Computed values

ordered Rb0.75Na0.25O3 (I-42m) by SevenNet-l3i5 (machine-learned potential) → formation enthalpy -0.62 eV per atom
trimagnesium diphosphide(11-20) (P-3m1), film 8.3 angstroms in thickness by DFT (PBEsol) → calculated band gap 0.90 eV; vs experiment: bulk Mg3P2 (Ia-3): band gap 1.6 eV (approximate value)
theta-Al2O3 (C2/m), (100) surface, 17.2 Å film by DFT (PBEsol) → mean nearest-neighbour (NN) spacing 1.798 Å, film thickness measured between the outermost atomic centers 15.42 Å, separation of the closest pair of atoms 1.759 Å
SnGe (Pmma), (001) surface, 18.5 Å film, hydrogen-capped by DFT (PBEsol) → film thickness t between the outermost non-hydrogen atom centers 16.66 Å, d_min (non-H atoms only) 2.533 Å
indium gallium aluminum phosphide (In4GaAlP6) (Pm), neutral aluminum antisite on the phosphorus site (next to 1 Ga and 3 In), 24-site supercell by DFT (PBEsol) (remark: doubtful) → M_tot per cell 0.220 Bohr magnetons, largest atomic spin magnetic moment 0.022 Bohr magnetons
SnSi7C8 (Pm), neutral Si vacancy (site 7 of 7), 32-atom cell, from the pure elements by DFT (PBEsol) → defect formation energy 7.33 eV
BiSb3Se6 (R3m) by DFT-LDA → Voigt–Reuss–Hill shear modulus 29.95 GPa, Young's modulus (Voigt–Reuss–Hill average) 74.32 GPa, elastic tensor component C11 102.4 GPa, elastic tensor component C12 28.32 GPa, elastic tensor component C13 30.77 GPa, elastic tensor component C33 59.00 GPa
indium gallium oxide (InGaO3) (P63/mmc) by DFT (PBE) → length of lattice vector a 3.369 Å, c 12.22 Å, ρ_calc 6.428 g/cm^3, mean nearest-neighbour (NN) spacing 2.018 Å, average nearest-neighbor distance around In (CN = 6) 2.218 Å; vs experiment: a = 3.31, c = 12.039 Å (diffraction)